LDA run on K4Cl3F [Pm-3m] finished: atomic volume = 26.3 A^3/atom
LDA run on As2Cd2Sr [P-3m1, #164] finished: E_form = -0.63 eV per atom
GGA-PBEsol run on ClNa, at a pressure of 2 GPa (remark: doubtful) finished: orientation-averaged phonon thermal conductivity at room temperature = 8.297 W/m·K, orientation-averaged phonon thermal conductivity at room temperature for isotopically pure material = 8.481 W/m·K; vs experimental value: ClNa (Fm-3m) at ambient pressure: thermal conductivity = 6.32 W/(m K) (295 K, experimental value quoted from Sirdeshmukh's Alkali Halides handbook)
GGA-PBEsol run on body-centered tetragonal In, at a pressure of 2 GPa finished: DOS near EF (about ±0.2 eV) = 0.389 states/eV per atom, average Fermi velocity = 16.43 10⁵ m/s, G_VRH = 8.31 GPa, VRH Young's modulus = 23.74 GPa, elastic tensor component C11 = 78.01 GPa, elastic tensor component C12 = 34.83 GPa; vs experimental value: In (I4/mmm) at ambient pressure: Young's modulus = 10.4 GPa (293 K), C12 = 39.5 GPa (single crystal, 293 K); In (face-centred tetragonal, I4/mmm) at ambient pressure: shear modulus = 3.73 GPa; In (tetragonal, I4/mmm) at ambient pressure: C11 = 44.4 GPa (single crystal, 300 K, adiabatic)
LDA run on Heusler AlNbRu2, at a pressure of 3 GPa finished: DOS near EF (about ±0.2 eV) = 0.092 states/eV per atom
PET-OMAD-S (machine-learned potential) run on ScInSi2O7 [C2] finished: K0 = 160 GPa
PET-OMat-S+D3(BJ) (machine-learned potential) run on half-Heusler TaFeSb [F-43m] finished: speed of sound (longitudinal, polycrystalline) = 5.040 km s⁻¹, polycrystalline transverse sound velocity = 2.770 km s⁻¹, Debye temperature derived from elastic moduli = 357.1 K
GGA-PBEsol run on wurtzite GaN [P63mc], -2% biaxial strain in the (0001) plane finished: elastic tensor component C33 = 427.1 GPa, elastic tensor component C44 = 87.36 GPa, energy relative to the unstrained structure = 13.90 meV atom⁻¹, isotropic Poisson ratio (VRH) = 0.285, speed of sound (longitudinal, polycrystalline) = 7.547 km s⁻¹, polycrystalline transverse sound velocity = 4.137 km s⁻¹; vs experimental value: GaN (P63mc): Poisson's ratio = 0.23 (biaxial strain, survey of literature data, x-ray lattice strain); unstrained GaN (P63mc): C33 = 398 GPa (single crystal, 300 K), longitudinal speed of sound = 7.8 km/s (from the single-crystal elastic constants), transverse speed of sound = 4.44 km/s (from the single-crystal elastic constants); unstrained GaN (wurtzite, P63mc): C44 = 101 GPa
PET-OMAD-S (machine-learned potential) run on Ga2LiRh [Fm-3m, #225] finished: G_VRH = 36.10 GPa, VRH Young's modulus = 98.05 GPa, elastic tensor component C11 = 126.7 GPa, elastic tensor component C12 = 109.3 GPa, elastic tensor component C44 = 83.25 GPa, isotropic Poisson ratio (VRH) = 0.358
PET-OMAD-S (machine-learned potential) run on BiTe2Tl [C2/m, #12] finished: G_VRH = 17.59 GPa, VRH Young's modulus = 44.52 GPa, maximum phonon frequency at Γ (simulation cell) = 112.4 cm⁻¹, isotropic Poisson ratio (VRH) = 0.266, speed of sound (longitudinal, polycrystalline) = 2.582 km s⁻¹, polycrystalline transverse sound velocity = 1.459 km s⁻¹
HSE06@PBE run on ferroelectric NNaO2, (010) plane strained biaxially by -0.5% finished: calculated minimum direct band gap = 4.525 eV; vs experimental value: unstrained NNaO2 (Imm2): optical gap = 3.22 eV (77 K, optical absorption onset)
LDA run on Co2ScSi2 [I4/mmm, #139] finished: DOS near EF (about ±0.4 eV) = 0.540 states/eV per atom
r²SCAN run on L12 AlZr3, at a pressure of 6 GPa finished: atomic volume = 19.9 A^3/atom; vs experimental value: AlZr3 (Pm-3m) at ambient pressure: volume = 21.18 Å³/atom (diffraction)
r²SCAN run on Cs2TiCl6 [Fm-3m], +1.6% biaxial strain in the (001) plane finished: atomic volume = 31.0 A^3/atom; vs experimental value: unstrained Cs2TiCl6 (Fm-3m): volume = 29.64 Å³/atom (diffraction)
GGA-PBE run on AlN finished: atomic volume = 10.6 A^3/atom; vs experimental value: volume = 10.43 Å³/atom (diffraction)
r²SCAN run on CHfNTa [P4/mmm, #123] finished: atomic volume = 11.4 A^3/atom